compound & space group & case & functional & remark & result & measured \\
\hline
Ba₃NAs & #221 & +1% uniaxial strain parallel to [111] & PBE0 & - & calculated smallest valence-to-conduction band gap at the same k-point 0.870 eV & - \\
Mn₆Pt₅Co & #47 & - & PET-OMat-S (machine-learned potential) & - & isotropic shear modulus μ (Hill approximation) 51.21 GPa; polycrystalline Young's modulus (Hill) 135.4 GPa & - \\
ordered In₀.₄Al₀.₆P₀.₆As₀.₄ & #160 & +1.6% (0001) biaxial strain & SCAN & - & hole effective mass (harmonic mean over directions) 0.262 m0 & - \\
SnZn₃O₄ & #8 & - & MACE-MPA-0 (machine-learned potential) & without LO-TO splitting & highest-frequency Γ mode without LO–TO splitting 486 cm-1 & - \\
CoNi₄Si₁₀ & #87 & - & r²SCAN & - & mean atomic volume 12.8 Å^3/atom & - \\
rock-salt scandium mononitride & - & - & GGA-PBEsol & - & length of lattice vector a 4.466 angstrom; crystal density 4.398 g/cm³; average nearest-neighbor distance 2.233 angstrom; minimum first-shell coordination distance d_min of Sc 2.233 angstrom; longest Sc–neighbour distance in the first coordination sphere 2.233 angstrom & a = 4.502 Å (rocksalt), density 4.21 g/cm³ (cubic, theoretical density) \\
PbAl₂HfO₆ & #123 & - & MS2 & - & CBM effective mass 0.49 m0 & - \\
tungsten telluride & - & nanosheet, ε_biax = -0.8% in plane & GGA-PBE & without LO-TO splitting & highest-frequency Γ mode without LO–TO splitting 242 cm-1 & - \\
ordered CdS₀.₆Se₀.₄ & #8 & +3% (001) biaxial strain, out-of-plane dimension fixed & PET-OMAD-S (machine-learned potential) & - & elastic strain energy 16.83 meV/atom; ⟨σ_∥⟩ (tension positive) 3.260 GPa & - \\
TiHf₂NbSi₈ & #25 & lattice parameters set to TiTa₂NbSi₈ values & GGA-PBE & - & average DOS within approximately ±0.4 eV of the Fermi level 0.331 states/eV per atom & - \\
VNbO₄ & #119 & -1.5% uniaxial strain parallel to [001] & GGA-PBE & - & mean atomic volume 12.3 Å^3/atom & - \\
CdZnSnO₄ & #51 & - & GGA-PBEsol & - & calculated smallest valence-to-conduction band gap at the same k-point 0.409 eV & - \\
pyrargyrite silver thioantimonite & - & -0.8% (0001) biaxial strain & PW91 & - & hole effective mass (harmonic mean over directions) 0.441 m0 & - \\
wurtzite cadmium selenide & - & - & GGA-PBEsol & - & mean atomic volume 28.0 Å^3/atom & volume 28.05 Å³/atom (diffraction) \\
GdPtHgMg & #216 & at a pressure of 1.5 GPa & r²SCAN & - & calculated bandgap 0.00 eV & - \\
Al₂B₃N₅ & #8 & -4.5% (001) biaxial strain, out-of-plane dimension fixed & LAK & - & calculated bandgap 3.19 eV & - \\
ordered Ca₂AsCl₀.₂Br₀.₈ & #166 & - & GGA-PBEsol & - & mean atomic volume 27.1 Å^3/atom & - \\
MnFeSn₄ & #97 & - & GGA-PBE & - & average DOS within approximately ±0.2 eV of the Fermi level 0.618 states/eV per atom; spin polarization around the Fermi energy -17.74 %; largest on-site spin moment 2.592 μ_B & - \\
Sr₂HfSnS₆ & #164 & at a pressure of 4.5 GPa & GGA-PBEsol & - & length of lattice vector a 6.541 angstrom; c lattice constant 5.861 angstrom; crystal density 5.083 g/cm³; average nearest-neighbor distance 2.636 angstrom; average nearest-neighbor distance at the 6-coordinate Hf site 2.512 angstrom & - \\
Ga₃PAs₂ & #156 & +1.5% (0001) biaxial strain & GGA-PBE & - & elastic strain energy 4.794 meV/atom; ⟨σ_∥⟩ (tension positive) 2.189 GPa & - \\
SnGeSi & Imm2 & +1.6% biaxial strain in the (100) plane & GGA-PBE & - & average DOS within approximately ±0.2 eV of the Fermi level 0.107 states/eV per atom; elastic strain energy 4.932 meV/atom; ⟨σ_∥⟩ (tension positive) 1.749 GPa & - \\
ordered Zr₀.₅Hf₀.₅Se₂ & #59 & - & DFT-LDA & - & crystal density 7.164 g/cm³; average nearest-neighbor distance 2.644 angstrom; length of lattice vector a 4.543 angstrom; length of lattice vector b 4.543 angstrom; c lattice constant 13.15 angstrom; average nearest-neighbor distance at the 10-coordinate Se site 3.089 angstrom & - \\
ordered In₀.₅Ga₀.₅Se & - & nanosheet & r2SCAN+D3(BJ) & doubtful & E_vac − E_CBM 4.30 eV & - \\
Pb₄SnSe₅ & #139 & -0.8% (001) biaxial strain & GFN1-xTB (tight binding) & - & mean atomic volume 24.8 Å^3/atom & - \\